Simulation summary

When Cd5 S4 Se1 in I4/m, no. 87 (under uniaxial strain of +2% in the [001] direction, other dimensions fixed) is calculated with mBJ, the computed smallest direct gap is 1.682 eV.
We ran r2SCAN+D3(BJ)-ATM on Cu2ScInO4 in R-3m and found that its computed smallest direct gap is 1.383 eV.
When O4 Sb1 Ta1 in Cmc21, no. 36 is calculated with DFT-HSE06, the computed smallest direct gap is 4.122 eV. Experimentally, O4 Sb1 Ta1 (Pna21) has a band gap of 3.7 eV (powder, diffuse reflectance).
We ran DFT-HSE06 on Ag2BrI in P4/mmm and found that its computed smallest direct gap is 3.446 eV.